Simulation summary

Within PET-OMat-S (machine-learned potential), 51R-SiC (under biaxial strain of +1.6% in the (0001) plane) is found to have an atomic volume of 10.8 Å³/atom. Experimentally, unstrained SiC (51-layer polytype, R3m) has a volume of 10.34 Å³/atom (diffraction).